We ran revTPSS on La2NCl3 (Ibam) (+1% isotropic strain within the (001) plane) and found that its calculated min. direct gap is 3.524 eV.
We ran HSE06@PBE on AlGa3N4 (P3m1) (-0.5% isotropic strain within the (10-10) plane) and found that its calculated min. direct gap is 3.691 eV. In the lab, AlGa3N4 (alloy, P63mc) shows a band gap of 3.95 eV (film, 106 nm, 300 K, spectroscopic ellipsometry).
We ran HSE06 on cubic TiBaO3 (Pm-3m) (external pressure of 3 GPa) and found that its calculated min. direct gap is 3.180 eV. Experiment gives TiBaO3 (Pm-3m) at ambient pressure a band gap of 3.41 eV (thermal gap from high-temperature equilibrium conductivity (above 600 C), conductivity minimum vs PO2).
When NbScSr2O6 (P4/mmm) is calculated with LDA, the calculated min. direct gap is 0.871 eV.
We ran GW (G0W0 from PBEsol) on InTe (P-6m2) and found that its calculated min. direct gap is 0.675 eV. Experimentally, InTe (I4/mcm) has a band gap of 0.22 eV (polycrystal, optical absorption).
We ran PBE0@PBE on orthorhombic ZnSiN2 (Pna21) (+1% biaxial strain in the (001) plane, other dimensions held) and found that its calculated min. direct gap is 5.777 eV.
When Zn3SSeTe (P3m1) (-1% isotropic strain within the (0001) plane) is calculated with GGA-PBEsol, the calculated min. direct gap is 0.303 eV.
We ran GFN1-xTB (tight binding) on Mo2W2S3Se5 (P3m1) (-1.5% isotropic strain within the (0001) plane) and found that its calculated min. direct gap is 0.951 eV.
When ZnCdTe2 (P3m1) (+1.6% isotropic strain within the (0001) plane) is calculated with HSE06@PBE, the calculated min. direct gap is 1.645 eV.
When hexagonal BN (+1% isotropic strain within the (0001) plane) is calculated with GW (G0W0 from LDA), the calculated min. direct gap is 4.845 eV. Measurements on BN (hexagonal (layered), P63/mmc) find a smallest direct gap of 6.42 eV (film, 300 K, photocurrent excitation spectroscopy).
When brownmillerite Sr2In2O5 (Ima2) (-2% uniaxial strain along [001]) is calculated with WC, the calculated min. direct gap is 0.910 eV.
We ran LDA on In4TeSeS2 (P3m1) (remark: doubtful: the gap is so narrow that the bands may be crossed or inverted) and found that its calculated min. direct gap is 0.078 eV.
We ran HSE06 on GeHfO3 (Pm-3m) and found that its calculated min. direct gap is 2.905 eV.
When beta-Si3N4 (P63/m) is calculated with GGA-PBE, the calculated min. direct gap is 4.475 eV. In experiments on Si3N4 (Fd-3m), the band gap is 5.05 eV.
We ran GGA-PBEsol on Ta2O5 (Cmmm) (-0.75% uniaxial strain parallel to [010]) and found that its calculated min. direct gap is 2.701 eV. As measured, unstrained Ta2O5 (Amm2) has a band gap of 4.0 eV (powder, diffuse reflectance).
When Zn5Mg3O8 (Pm) (shear strain of +1.5% between the [001] and [010] directions) is calculated with PBE0@PBE, the calculated min. direct gap is 4.009 eV.